Simulation summary

orthorhombic SiS2; r2SCAN+D4 (remark: without LO-TO splitting); highest zone-center phonon frequency: 626 cm-1; vs lab value: highest zone-centre phonon 630 cm⁻¹ (bulk chain structure of edge-sharing tetrahedra, Raman)